Computed values

A (105) slab of Hf3 O8 Ti1 (space group #121) was studied in r2SCAN+rVV10, where its surface formation energy equals 1.8 J/m². A (010) slab of O1 Zn1 Zr3 (space group #63) was studied in r²SCAN, where its surface formation energy equals 1.6 J/m². Sc3 Se4 (space group #65) was studied in r²SCAN, where its enthalpy of formation equals -2.0 eV atom⁻¹. Within r²SCAN, a (130) slab of C1 Ga1 Zr3 (space group #63) is found to have a WF of 3.8 eV. Within r2SCAN+U, MgNi4O8 (space group R-3m) is found to have a maximum on-site magnetic moment of 1.70 μB, a net magnetization of 0.00 T and an energy of the lowest non-ferromagnetic order relative to the ferromagnetic state of -5 meV per magnetic atom. K1 Sc1 Te3 Zn1 (space group #63) was studied in r²SCAN, where its computed band gap equals 1.3 eV. Within Boltzmann equation in r2SCAN, with In's mass set to 36, DyInO3 (space group P63cm) (temperature: 300, mass of: In, mass: 36.0) is found to have an average lattice thermal conductivity at 300 K (BTE, r2SCAN) with the atomic mass of one element changed of 11.94 W/mK, a largest eigenvalue of κ_lat (r2SCAN, phonon BTE, T = 300 K, one element's mass altered) of 12.04 W/mK, a smallest principal component of the lattice thermal conductivity tensor at 300 K from the Boltzmann transport equation with r²SCAN and a modified mass for one element of 11.74 W/mK, a κ_L,max/κ_L,min at 300 K (r²SCAN, BTE, mass of one element modified) of 1.03, a direction-averaged κ_L at 300 K without isotope scattering (r2SCAN phonon BTE, modified atomic mass for one element) of 12.04 W/mK and a mean phonon Γ/ω at 300 K (r2SCAN BTE, atomic mass of one species altered) of 1.82 %. Within Boltzmann equation in r2SCAN, Mg1 N6 Na4 Si2 Sr2 (space group #12) is found to have a wave-like tunneling fraction of the lattice thermal conductivity at 300 K from the Boltzmann transport equation with r2SCAN of 10.00 %, a max-to-min anisotropy ratio of the phonon thermal conductivity at 300 K from r²SCAN BTE calculations of 2.29, a r2SCAN BTE phonon thermal conductivity κ_ph in the direction of poorest heat conduction at 300 K of 3.06 W/mK, a mean fractional phonon linewidth ⟨Γ/ω⟩ at T = 300 K from r²SCAN of 3.0 % and an isotropic average of the lattice thermal conductivity at 300 K at the r2SCAN level of 4.58 W/mK. Na2 Se3 Zn2 (space group #15) was studied in r²SCAN, where its computed Kane energy at the minimum direct band gap equals 3.19 eV. Ni2 Sc6 Si1 (space group #71) was studied in r²SCAN, where its width of the photon-energy range with indefinite permittivity equals 0.00 eV, its C* (CIE L*C*h) equals 4, its lightness index L* equals 77, its CIELAB a* equals -1, its CIELAB b* equals 3 and its lowest plasma energy E_p over electric-field directions equals 1.40 eV. In experiments on Mg2SiO4 (Fd-3m), the highest zone-centre phonon is 834 cm⁻¹ (Raman). Mg2SiO4 (space group Cmc21) was studied in r2SCAN0 (remark: without LO-TO splitting), where its highest optical phonon frequency at Γ equals 933 cm⁻¹. Hf6 Ni1 Sb2 (space group #189) was studied in r²SCAN, where its volume per atom equals 20 Å³ per atom.